First-principles data

Formula  Symmetry  Case  Functional  Remark  Result  expt.
tetragonal Cu2Mg2Ba  No. 139  -1.5% uniaxial strain along [001]  HSE06 hybrid DFT  doubtful  E_strained − E_unstrained 0.400 meV per atom  -
CdCuAg4  C2/m  -  MS-B86bl  doubtful: it includes the strain energy of another functional's geometry  formation energy from the elements 0.02 eV atom⁻¹  -
tetragonal B2CS  No. 122  -  sX-LDA  -  calculated direct band gap 1.850 eV  -
beta-GaN  -  +1% biaxial strain in the (110) plane  DFT (PBEsol)  -  minimum optical phonon frequency ω_min at the Γ point (imaginary modes negative) 519.4 cm^-1; average lattice thermal conductivity at 300 K 182.3 W/m·K; directionally averaged lattice thermal conductivity at 300 K without isotope scattering 251.4 W/m·K  unstrained GaN (P63mc): thermal conductivity = 210 W/(m K) (300 K)
PtCu2  Cmcm  -  DFT (PBEsol)  -  minimum optical phonon frequency ω_min at the Γ point (imaginary modes negative) 101.0 cm^-1  -
tetragonal Ga2InSb3  No. 119  -  SG4  -  mean atomic volume 30.4 Å3/atom  -
InGaSbAs  Cc  -  r2SCAN meta-GGA  -  ρ 5.553 g/cm^3; mean NN distance 2.566 Å; a-axis lattice constant 8.671 Å; b lattice parameter 8.670 Å; lattice constant c 7.424 Å; conventional unit cell angle β 125.2 degrees  -
SrCaHf2N4  P4mm  +1.6% biaxial strain in the (001) plane, other dimensions held  r2SCAN meta-GGA  -  calculated direct band gap 2.027 eV  -
monoclinic Hf5S  No. 12  -  DFT (PBEsol)  without LO-TO splitting  highest optical phonon frequency at Γ 355 cm^-1  -
trigonal WMoSi2C4  No. 156  -  HISS  -  density of states within about 0.2 eV of the Fermi energy 0.246 states/eV per atom  -
CsRbAg2S2  P4mm  -  DFT-LDA  -  average electron effective mass 0.17 mₑ  -
cubic AuNaTe  No. 216  -  DFT (PBEsol)  -  B0 53 GPa  -